At the vdW-DF level, La3TiAl2O9 (space group P4/mmm) shows a net spin moment of 0.1 Bohr magnetons per atom.
According to r²SCAN+rVV10, In2AlAsSb2 (space group Imm2) (remark: doubtful: it includes the strain energy of another functional's geometry) has a ΔE_f of -0.3 eV/atom.
According to DFT-PBE, KScHf2O6 (space group P4/mmm) has a cell volume per atom of 13 Å³/atom.
According to r²SCAN+rVV10, 1T-TaS2 (remark: without LO-TO splitting) has a highest phonon wavenumber at q = 0 (without LO–TO splitting) of 380 cm-1. Experiment gives TaS2 (2H, P63/mmc) a highest zone-centre phonon of 404 cm⁻¹ (single crystal, 300 K, Raman spectroscopy).
According to DFT-PBE, Ag3Cu3Sn2 (space group Pm) (under uniaxial strain of +1% in the [001] direction) has a unit-cell parameter a of 5.059 Å, a b of 4.607 Å, a c of 5.885 Å, a density of 9.103 g/cm3, a mean NN distance of 2.794 Å and a shortest bond length from Ag to its first coordination sphere of 2.742 Å.
At the PET-MAD-S 1.6 (machine-learned potential) level, Ba4PbTi5O15 (space group P4/mmm) ((001) plane strained biaxially by +2.25%) shows a cell volume per atom of 13 Å³/atom.
According to DFT (LDA), ReSSe (space group R3m) has a density of states within about 0.2 eV of the Fermi energy of 0.669 states/eV per atom, a mean Fermi speed of 3.583 10⁵ m/s, a Voigt–Reuss–Hill shear modulus of 34.04 GPa, a Young's modulus E in the Hill approximation of 85.62 GPa, a single-crystal elastic constant C11 of 157.9 GPa and a single-crystal elastic constant C12 of 13.48 GPa.
According to PBE0@PBE, AgAlPt3O8 (space group R3m) has a calculated electronic band gap of 3.5 eV.
At the MACE-MPA-0 (machine-learned potential) level, Sr2RuO2S2 (space group I4/mmm) shows a Voigt–Reuss–Hill shear modulus of 31.56 GPa, a Young's modulus E in the Hill approximation of 84.33 GPa, a single-crystal elastic constant C11 of 132.4 GPa, a single-crystal elastic constant C12 of 110.4 GPa, a single-crystal elastic constant C13 of 49.86 GPa and a single-crystal elastic constant C33 of 111.0 GPa.
At the DFT-PBE level, Rh3O4 (space group Fd-3m) (constrained to the Co3O4 lattice) shows a mean NN distance of 1.916 Å and a mean first-shell distance at the Rh site of 1.932 Å.
At the PET-OMat-S (machine-learned potential) level, TiNb2MoN4 (space group P-3m1) ((0001) in-plane biaxial strain of -1.5%, no out-of-plane cell relaxation) shows a total energy per atom referenced to zero strain of 10.55 meV per atom and an average in-plane stress (σ_xx + σ_yy)/2 (tensile > 0) of -11.10 GPa.
At the DFT-HSE06 level, a sheet of YCl3 shows a CBM depth below vacuum of 2.9 eV.
At the DFT-PBEsol level, Hf2TiCN2 (space group I4mm) ((001) plane strained biaxially by +1%) shows a cell volume per atom of 11 Å³/atom.
At the RPBE level, TiCu (space group P-6m2) (remark: without LO-TO splitting) shows a highest phonon wavenumber at q = 0 (without LO–TO splitting) of 239 cm-1.
At the SevenNet-0 (machine-learned potential) level, cubic CsTlCl3 (space group Fm-3m) (-1.5% uniaxial strain along [111]) shows a cell volume per atom of 36 Å³/atom.
At the MACE-MPA-0 (machine-learned potential) level, VCrB7C (space group Pm) shows a K_0 of 295 GPa.
At the PET-MAD-S 1.6 (machine-learned potential) level, TiVSi4 (space group Amm2) (+3.6% biaxial strain in the (001) plane) shows a total energy per atom referenced to zero strain of 37.52 meV per atom and an average in-plane stress (σ_xx + σ_yy)/2 (tensile > 0) of 11.66 GPa.
According to DFT-r2SCAN, CsCl-type LiPd (space group Pm-3m) has a cell volume per atom of 13 Å³/atom. Experiment gives it a volume of 13.31 Å³/atom (diffraction).
According to WC, Ag2S (space group Pn-3m) has a cell volume per atom of 26 Å³/atom. Measurements on Ag2S (P21/c) find a volume of 18.93 Å³/atom (diffraction).
At the DFT-PBE level, CeTi2Sn2Sb (space group P4mm) shows a net spin moment of 0.1 Bohr magnetons per atom.
At the PBE+U level, FeBF5 (space group P4/n) shows a highest spin moment of any atom of 3.790 μB.
According to DFT-PBE, ScBiTi2O6 (space group P4/mmm) has a density of states within about 0.2 eV of the Fermi energy of 0.763 states/eV per atom, a spin polarization around the Fermi energy of 22.87 % and a highest spin moment of any atom of 0.276 μB.
At the PBE+U level, CaSrTi2O6 (space group Pmm2) (-1.5% biaxial strain in the (001) plane) (remark: doubtful: it relaxed to a cell whose proportions differ from the given one's by over 8%) shows a cell volume per atom of 12 Å³/atom.
At the PBE+SOC level, Ti2NbVSi4 (space group Pmmm) ((001) plane strained biaxially by +1.5%) shows a density of states within about 0.2 eV of the Fermi energy of 0.596 states/eV per atom.